Calculated properties

ε-O5PV(010) (No. 9) | r2SCAN meta-GGA | valence band maximum below the vacuum level: 8.40 eV
Be2MgN2(001) (No. 140) | r2SCAN+rVV10 | valence band maximum below the vacuum level: 3.85 eV
GeS (Cmcm), (010) surface | r2SCAN+rVV10 | valence band maximum below the vacuum level: 5.09 eV [measured: GeS (orthorhombic (GeS-type, Pnma)): ionisation energy = 5.7 eV (photoemission)]
B2GeO6Sr(10-14) (No. 148) | r2SCAN meta-GGA | valence band maximum below the vacuum level: 6.59 eV
AgAs2LaZn(111) (No. 10) | r2SCAN+rVV10 | valence band maximum below the vacuum level: 4.02 eV
X2 phase O5SiY2(20-1) | r2SCAN+rVV10 | valence band maximum below the vacuum level: 6.61 eV
Zn3BeO4 (I-42m), (102) surface | r2SCAN meta-GGA | valence band maximum below the vacuum level: 6.34 eV
HfS3(001) (No. 11) | r2SCAN+D4 | valence band maximum below the vacuum level: 6.24 eV
chalcopyrite MgP2Si(110) (No. 122) | r2SCAN meta-GGA | valence band maximum below the vacuum level: 5.65 eV
Sc6SbO12 (R-3), (21-31) surface | r2SCAN meta-GGA | valence band maximum below the vacuum level: 6.42 eV
corundum-type Ga2O3(0001) | r2SCAN meta-GGA | valence band maximum below the vacuum level: 7.01 eV
inverse spinel Fe2NiO4(110) (No. 74) | r2SCAN meta-GGA | valence band maximum below the vacuum level: 4.96 eV
AgBi3S5(11-1) (No. 12) | r2SCAN+rVV10 | valence band maximum below the vacuum level: 5.12 eV
InSiTe3(0001) (No. 148) | r2SCAN+rVV10 | valence band maximum below the vacuum level: 5.52 eV
CaFe2O4-type CaGa2O4(100) | r2SCAN+rVV10 | valence band maximum below the vacuum level: 4.34 eV
CdCu2O4(211) (No. 88) | r2SCAN+U | valence band maximum below the vacuum level: 6.23 eV
GdLiO2(011) (No. 62) | r2SCAN meta-GGA | valence band maximum below the vacuum level: 5.06 eV
MgSb2Sn(110) (No. 122) | r2SCAN+rVV10 | valence band maximum below the vacuum level: 5.06 eV
AlBiCdTe(11-20) (No. 160) | DFT (PBEsol) | valence band maximum below the vacuum level: 4.74 eV
Cd4TeS3 (R3m), (11-20) surface | r2SCAN meta-GGA | valence band maximum below the vacuum level: 5.67 eV
Ba2VS4 (P21/m), (10-1) surface | r2SCAN+rVV10 | valence band maximum below the vacuum level: 2.95 eV
AsS3Sc(001) (No. 11) | r2SCAN+D4 | valence band maximum below the vacuum level: 6.23 eV
monoclinic ErNbO4(010) | r2SCAN meta-GGA (remark: 4f levels left out) | valence band maximum below the vacuum level: 7.86 eV
ClHNPr(001) (No. 62) | r2SCAN+rVV10 (remark: 4f levels left out) | valence band maximum below the vacuum level: 4.62 eV